Calculated properties

Measurements on PtMn (P4/mmm) find a band gap of 0 eV (metallic, no gap). Calculations on PtMn (P4/mmm) with WC yield a calculated bandgap energy of 0.00 eV. Calculations on chlorogermane (GeH3Cl) (#36) with HSE06+D3 yield a calculated bandgap energy of 6.14 eV. Calculations on TaCrW2C3 (#160) (at 9 GPa) with r2SCAN yield an a-axis length of 3.017 Å, a lattice parameter c of 28.42 Å, a D_calc of 14.15 g/cm3, an average nearest-neighbour interatomic distance of 2.075 Å, a minimum distance from C to its nearest neighbors of 1.914 Å and a maximum first-shell C–neighbour separation r_max of 2.256 Å. With PBEsol, we obtain for HfCo4Ge3 (#139) a V/N of 12.5 Å^3/atom.